compound, symmetry, system, functional, remark, result, lab value
Cu2SiSe3, Cm, Imm2 site ordering, DFT-PBEsol, -, energy per atom referenced to the Cc atomic arrangement 5.364 meV atom⁻¹, -
MnNaSb2, P4/nmm, -, DFT (LDA), doubtful: it relaxed to a cell whose proportions differ from the given one's by over 8%, ΔH_f 0.0 eV/atom, -
ZnCdMg2S4, P3m1, -, evGW@r2SCAN, -, theoretical band-gap energy 3.7 eV, -
VZrO4, P2/c, ferromagnetic order, DFT-r2SCAN, -, unit-cell parameter a 4.867 angstrom; lattice parameter b 5.156 angstrom; unit cell dimension c 5.024 angstrom; ρ_calc 5.474 g/cc; mean distance to the closest neighbouring atom 1.897 angstrom; conventional-cell β 97.16 °, -
Al3Mn4Hf2, P-3m1, -, PET-OMat-S (machine-learned potential), -, elastic tensor component C44 48.12 GPa; Poisson's ratio ν_H in the Hill approximation 0.314; longitudinal sound velocity v_l (polycrystalline) 5.172 km s⁻¹; polycrystalline transverse sound velocity 2.693 km s⁻¹; elastic Debye temperature θ_D 370.1 K, -
CuF2, Pa-3, -, PET-OMat-S (machine-learned potential), -, mean atomic volume 11 Å³/atom, CuF2 (P21/c): volume 11.57 Å³/atom (diffraction)
SbGaCl6, R-3, -, DFT-r2SCAN, -, mean atomic volume 24 Å³/atom, SbGaCl6 (P21/c): volume 29.48 Å³/atom (diffraction)
Pt7Co2, P-31m, -, DFT (LDA), -, theoretical band-gap energy 0.0 eV, -